DFT results

When As3 Ga4 N1 (Pmm2) is calculated with DFT-r2SCAN, the V/N is 19.4 Å³ per atom. We ran optB86b-vdW on Fe2 Ga2 S5 (P-3m1) (uniaxially strained by -1.2% along [11-20]) (remark: not the ground state) and found that its electronic DOS in a window of about ±0.2 eV centered on the Fermi energy is 0.859 states/eV per atom, its spin polarization near E_F is -63.89 % and its highest spin magnetic moment among all atomic sites is 3.234 μ_B. We ran DFT-HSE06 on Ti10CdIn (C2/m) (remark: without LO-TO splitting) and found that its highest-frequency Γ mode without LO–TO splitting is 283 1/cm. We ran rVV10 on Ir3Ga (Cmmm) and found that its ΔE_f is -0.12 eV per atom. We ran DFT-PBEsol on Hg3 S1 Te3 Zn1 (R3m) ((11-20) in-plane biaxial strain of +2.4%) and found that its calculated E_g is 0.00 eV. We ran GW (G0W0 from HSE06) on Cl4 K3 Na1 (Cmmm) and found that its calculated E_g is 8.44 eV. When NiAs-type CrTe is calculated with DFT-r2SCAN, the lowest zone-center optical phonon frequency (negative if imaginary) is 100.3 1/cm. As measured, AlPO4 (P3121) has a linear thermal expansion coefficient of 15.9 10⁻⁶/K (in the basal plane, 298 K, lattice parameters against temperature). As measured, AlPO4 (α-berlinite, P3121) has a linear thermal expansion coefficient of 10.68 10⁻⁶/K (along c, undoped). When AlPO4 (I-4) is calculated with DFT-PBEsol (remark: doubtful), the α_⊥c(300 K) is 36.48 ppm/°C and the linear thermal expansivity along c at 300 K is -28.44 ppm/°C. We ran DFT-r2SCAN on K3ZnF6 (P-1) (-3% biaxial strain in the (001) plane) (remark: without LO-TO splitting) and found that its highest-frequency Γ mode without LO–TO splitting is 469 1/cm. When LiBaF3 (Pm-3m) is measured, the band gap is 9.8 eV. When LiBaF3 (Pm-3m) is calculated with DFT-HSE06, the calculated E_g is 8.79 eV. When Heusler TiRu2Ga (Fm-3m) is calculated with DFT-PBEsol, the V/N is 13.7 Å³ per atom. We ran DFT (LDA) on TiMnRhPb (F-43m) and found that its lowest zone-center optical phonon frequency (negative if imaginary) is 182.8 1/cm. We ran DFT-HSE06 on Al1 Rh1 W2 (I4/mmm) (using the W2RhCo cell parameters) and found that its electronic DOS in a window of about ±0.2 eV centered on the Fermi energy is 0.524 states/eV per atom and its avg. Fermi velocity v_F is 5.415 10⁵ m/s. When Mo5 Ti3 (Im-3m) is calculated with PET-OMat-S (machine-learned potential), the K_0 is 186 GPa. We ran DFT-r2SCAN on vacancy-ordered double perovskite Cs2ZrBr6 and found that its static relative permittivity is 6.6. When CuAu-ordered CuInS2 (P-4m2) ((110) in-plane biaxial strain of +1.5%) is calculated with SevenNet-l3i5+D3(BJ) (machine-learned potential), the E_strain is 1.726 meV/atom and the mean in-plane stress (negative in compression) is 0.858 GPa.